Calculated properties

| Compound | Space group | Functional | Remark | Volume [A^3/atom] | observed |
|---|---|---|---|---|---|
| Ta3NbC4 | Cmmm | MACE-MPA-0 (machine-learned potential) | - | 11.3 | - |
| CrVCN | Cm, No. 8 | DFT-PBEsol | not the ground state | 8.5 | - |
| In2GaAs3 | P3m1 | DFT-PBE | - | 27.7 | - |
| Zr2CS MAX phase | P63/mmc | DFT-r2SCAN | - | 15.5 | volume = 15.12 Å³/atom (diffraction) |